MnFeF₆ (space group #123); r²SCAN+U (remark: the magnetic order is undecided); magnetization M: 0.12 μ_B/atom
K2MgCrF6 (space group P4/mbm); r²SCAN+U; calculated band gap: 1.51 eV
Hg₃TeI₄ (space group #1); r2SCAN; atomic volume: 41.2 Å³ per atom
As₂O₃ (space group #43); r²SCAN+rVV10; crystal density: 3.96 g/cm3; E_compound − E_competing phases: 55 meV/atom; E_coh per atom: 4.18 eV atom⁻¹; vs experiment: As2O3 (arsenolite, Fd-3m): density 3.865 g/cm³ (X-ray density); As2O3 (arsenolite, Fd-3m): cohesive energy 4.1007 eV per atom (0 K)
Co4B6O13 (space group I-43m); r²SCAN+U; atomic volume: 9.1 Å³ per atom; vs experiment: volume 9.11 Å³/atom (diffraction)
CoOsNbO6 (space group P42nm); r2SCAN; crystal density: 7.35 g/cm3; E_coh per atom: 5.87 eV atom⁻¹
GeIrS (space group P21/c); PBE; atomic volume: 16.9 Å³ per atom
FeH2F5 (space group C2/c), element: Fe; r²SCAN+U (U by linear response); DFT+U electronic band gap (r2SCAN functional, own Hubbard U, V omitted): 5.05 eV